According to PBEsol, HgZnTe2 in I-42d has a formation enthalpy of -0.27 eV per atom.
At the PET-OMat-S (machine-learned potential) level, RbNaSe in No. 129 shows a formation enthalpy of -0.84 eV per atom.
According to optB88-vdW, Hf2IrNi3 in R-3m (remark: doubtful: it includes the strain energy of another functional's geometry) has a formation enthalpy of -0.63 eV per atom.
According to r2SCAN, Al2CdTe4 in No. 111 has a formation enthalpy of -0.56 eV per atom.
At the PBEsol level, Zn2PbO4 in Fd-3m shows a formation enthalpy of -1.16 eV per atom.
According to vdW-DF2, MgPt3 in No. 221 has a formation enthalpy of -0.65 eV per atom. In the lab, MgPt3 (Pm-3m) shows a formation enthalpy of -178 kJ/mol (powder, 298 K, solution calorimetry in tin).
According to PBEsol, RuNi3 in I4/mmm has a formation enthalpy of 0.09 eV per atom.
At the PET-OMat-S (machine-learned potential) level, NiTiP in No. 187 shows a formation enthalpy of -0.94 eV per atom.
According to HSE06, Ag5MgSr in No. 119 has a formation enthalpy of -0.20 eV per atom.
At the r2SCAN+rVV10 level, Ga2CuRh4Cr in No. 123 shows a formation enthalpy of -0.49 eV per atom.
According to RPA@r2SCAN, NaClF2 in No. 12 (remark: doubtful: it includes the strain energy of another functional's geometry) has a formation enthalpy of -1.70 eV per atom.
At the r2SCAN level, Al2In5As5P2 in No. 160 shows a formation enthalpy of -0.43 eV per atom.
According to PET-OMat-S (machine-learned potential), In5AlP4Bi2 in No. 156 has a formation enthalpy of -0.10 eV per atom.
According to PBEsol, Y3PdIn2 in P-3m1 has a formation enthalpy of -0.60 eV per atom.
At the RPA@r2SCAN level, Al4N3As in No. 25 shows a formation enthalpy of -1.07 eV per atom.
At the r2SCAN level, Al2GaB2As5 in No. 160 shows a formation enthalpy of -0.16 eV per atom.
At the SevenNet-l3i5 (machine-learned potential) level, ZrAuGa in F-43m shows a formation enthalpy of -0.51 eV per atom.
According to r2SCAN, PtCs2H4 in No. 139 has a formation enthalpy of -0.48 eV per atom.
According to rVV10, LiSeS7 in No. 8 has a formation enthalpy of -0.27 eV per atom.
At the r2SCAN level, WZr2N in No. 194 shows a formation enthalpy of -0.69 eV per atom.
At the rev-vdW-DF2 level, GaB3N2Sb2 in Imm2 shows a formation enthalpy of 0.45 eV per atom.
At the r2SCAN level, TaNiCu2 in P4mm shows a formation enthalpy of 0.01 eV per atom.
According to AM05, titanium orthosilicate (TiSiO4) in No. 119 has a formation enthalpy of -2.82 eV per atom.
According to r2SCAN, Mg2GaAsN4 in Pmn21 has a formation enthalpy of -0.64 eV per atom.